Calculated properties

According to HSE06+D3(BJ), a two-dimensional crystal of hexagonal TiTe2 (titanium ditelluride) [P63mc, No. 186] (2-layer) (remark: doubtful) has a workfunction of 4.8 eV. Experiment gives TiTe2 (1T-CdI2 type, P-3m1) a work function of 5.5 eV ((001) face, very-low-energy electron diffraction). At the r2SCAN+rVV10 level, the (100) surface of Fe2ZnAl [I-4m2] (5.4 Å film) shows a workfunction of 4.5 eV. At the PBEsol level, the (001) facet of orthorhombic Pt5Pd4 [Immm, No. 71] (17.5 Å thick film) shows a workfunction of 5.6 eV. According to SCAN+rVV10, a neutral Se vacancy (site 6 of 6) in a sheet of Hf3ZrS2Se6 (36-atom cell) has a workfunction of 4.8 eV. At the WC level, the (11-20) facet of trigonal MgZn2N2 [P-3m1, No. 164] (5.0 Å thick film) shows a workfunction of 4.5 eV. At the optPBE-vdW level, the (100) facet of tetragonal ZrCuGeAs [P4/nmm, No. 129] (3.7 Å thick film) shows a workfunction of 4.7 eV. According to HSEsol, a two-dimensional crystal of 1T-palladium diselenide (3-layer) has a workfunction of 5.2 eV. Experiment gives PdSe2 (puckered pentagonal layered, Pbca) a work function of 4.88 eV (film, 20 layers, Kelvin probe force microscopy). At the HSE06 level, the (10-10) surface of Sc3IrRh2Sn3 [P-62m] (12.8 Å film) shows a workfunction of 4.2 eV. At the PBEsol level, a slab model of the (100) surface of TiTaSi (approximately 11 Å thick, indexed in the ordered unit cell, with Hf on the outermost Ti sites) shows a workfunction of 4.1 eV. According to HISS+SOC, the (110) surface of SrLaAuGe [F-43m] (7.9 Å film) has a workfunction of 3.1 eV. According to r2SCAN+SOC, the (010) facet of monoclinic HfW3C4 [C2/m, No. 12] (7.8 Å thick film) has a workfunction of 4.2 eV. According to PBEsol, the (110) facet of tetragonal Zr2FePd [P4/mmm, No. 123] (4.5 Å thick film) has a workfunction of 3.8 eV. According to r2SCAN, the (101) facet of tetragonal Co5Ga4Al [P4/mmm, No. 123] (8.3 Å thick film) (remark: doubtful: the cell isn't fully relaxed) has a workfunction of 4.2 eV. At the r2SCAN+SOC level, the (010) facet of orthorhombic Ti3Ge [Cmcm, No. 63] (9.1 Å thick film) shows a workfunction of 4.5 eV. According to PBEsol, the (110) facet of cubic TaCoCuAl [F-43m, No. 216] (8.4 Å thick film) has a workfunction of 4.7 eV. At the r2SCAN level, the (001) facet of orthorhombic V6W5Mo [Immm, No. 71] (6.4 Å thick film) shows a workfunction of 4.9 eV. According to HSE06+D3(BJ), a two-dimensional crystal of orthorhombic NbMoSe3Te [Pmn21, No. 31] (3-layer) (remark: doubtful) has a workfunction of 5.7 eV. According to HSE06, a slab model of the (100) surface of YIr2P2 (approximately 8 Å thick, indexed in the ordered unit cell, with Co on the outermost Ir sites) has a workfunction of 4.2 eV. According to PBEsol, a slab model of the (110) surface of CaMgAuIn (slab thickness of about 12 Å, surface indexed in the ordered cell) has a workfunction of 3.9 eV. At the r2SCAN level, the (11-20) surface of V4N2PAs [P-6m2] (4.5 Å film) shows a workfunction of 4.5 eV. At the HSE06 level, the (100) facet of tetragonal Mn2Ga3 [P4/m, No. 83] (9.0 Å thick film) shows a workfunction of 4.3 eV. At the GAM level, the (110) facet of tetragonal HfTa4C5 (tetratantalum hafnium pentacarbide) [I4/mmm, No. 139] (8.9 Å thick film) shows a workfunction of 3.3 eV. At the PBEsol level, the (010) surface of CoPt6Ni5 [Cmmm] (11.4 Å film) shows a workfunction of 5.4 eV. According to LDA, the (001) surface of FeCo4Ni4 [I4/mmm] (3.5 Å film) has a workfunction of 4.7 eV.